r2SCAN meta-GGA run on Ca2SSe (space group P4/mmm), -1.5% biaxial strain in the (001) plane finished: atomic volume = 24.1 Å³ per atom
DFT (PBEsol) run on WFe2Ni (space group P4/mmm, #123), 2.5 GPa finished: atomic volume = 11.3 Å³ per atom
r2SCAN meta-GGA run on Cu2CrInO4 (space group C2/m, #12) (remark: not the ground state) finished: atomic volume = 12.3 Å³ per atom
DFT-LDA run on r-boron nitride (space group R3m, #160) finished: atomic volume = 8.5 Å³ per atom; vs experiment: BN (F-43m): volume = 5.91 Å³/atom (diffraction)
BEEF-vdW run on Al6MoWCo4 (space group I4/mmm, #139) (remark: doubtful) finished: atomic volume = 12.9 Å³ per atom
DFT (PBEsol) run on Hf4Pd (space group I4/mmm, #139) finished: atomic volume = 19.9 Å³ per atom
GFN1-xTB (tight binding) run on SnMo3S2Se6 (space group P3m1, #156) (remark: doubtful: it relaxed to a cell whose proportions differ from the given one's by over 8%) finished: atomic volume = 19.3 Å³ per atom
SCAN run on Pb3SnS4 (space group R-3m) finished: atomic volume = 25.8 Å³ per atom
optPBE-vdW run on CaNi3B (space group P4mm, #99) finished: atomic volume = 12.9 Å³ per atom
HSE06 hybrid DFT run on Ir2Cd3 (space group P-3m1, #164) finished: atomic volume = 19.3 Å³ per atom
SevenNet-0 (machine-learned potential) run on Sc4Au6CuPd (space group I4mm) finished: atomic volume = 18.2 Å³ per atom
rev-vdW-DF2 run on LuMgNO (space group P4/mmm, #123), biaxial ε∥ = +2%, (110) plane finished: atomic volume = 12.4 Å³ per atom
rVV10 run on TiSe2 (space group P63mc), +0.8% biaxial strain in the (0001) plane finished: atomic volume = 23.1 Å³ per atom; vs experiment: unstrained TiSe2 (P-3m1): volume = 21.60 Å³/atom (diffraction)
DFT-LDA run on CsZnAs (space group P6_3/mmc, #194) finished: atomic volume = 28.5 Å³ per atom
DFT (PBEsol) run on Rh3Pt3Au2Zn4 (space group I4/mmm) finished: atomic volume = 14.2 Å³ per atom
DFT (PBEsol) run on Ga2SSe2 (space group Imm2, #44) finished: atomic volume = 23.5 Å³ per atom
SG4 run on In3GaAs2Sb2 (space group Cm, #8) finished: atomic volume = 29.7 Å³ per atom
PET-OMAD-S (machine-learned potential) run on Y2In2GaN5 (space group R-3m) finished: atomic volume = 12.6 Å³ per atom
SevenNet-l3i5+D3(BJ) (machine-learned potential) run on BaSbAsO6 (space group P312, #149), 8 GPa finished: atomic volume = 13.9 Å³ per atom
DFT-LDA run on V2Te (space group P4/nmm) finished: atomic volume = 17.1 Å³ per atom
r2SCAN meta-GGA run on Y6SbAs3Se2 (space group C2, #5) finished: atomic volume = 25.3 Å³ per atom
PET-OMat-S (machine-learned potential) run on K2NaAs (space group F-43m, #216) finished: atomic volume = 30.0 Å³ per atom
DFT (PBEsol) run on CoPt2 (space group C2/m, #12) finished: atomic volume = 13.7 Å³ per atom
r2SCAN meta-GGA run on TiAl2 (space group P6_222, #180) finished: atomic volume = 16.6 Å³ per atom; vs experiment: TiAl2 (Cmmm): volume = 16.09 Å³/atom (diffraction)
vdW-DF3-opt1 run on TlSiS3 (space group P-31m, #162), biaxial ε∥ = +1.5%, (0001) plane finished: atomic volume = 22.8 Å³ per atom
PET-OMAD-S (machine-learned potential) run on ZrTe (space group P63mc) finished: atomic volume = 27.0 Å³ per atom; vs experiment: ZrTe (P-6m2): volume = 23.68 Å³/atom (diffraction)
MACE-MPA-0+D3(BJ) (machine-learned potential) run on ScNbS4 (space group P2/c, #13) finished: atomic volume = 20.0 Å³ per atom
DFT (PBEsol) run on Ga2Al5InN8 (space group Pm) finished: atomic volume = 11.2 Å³ per atom
r2SCAN+D3(BJ) run on InAl3AsSb3 (space group Cm, #8), 1 GPa finished: atomic volume = 28.1 Å³ per atom
rigid-ion Morse (force field) run on anatase titanium dioxide (space group I4_1/amd, #141) finished: atomic volume = 11.4 Å³ per atom; vs experiment: volume = 11.37 Å³/atom (298 K, diffraction)
r2SCAN meta-GGA run on Al3GaN2As2 (space group Amm2, #38) finished: atomic volume = 15.8 Å³ per atom
DFT (PBEsol) run on Ca2LaTaO6 (space group R-3, #148) finished: atomic volume = 14.2 Å³ per atom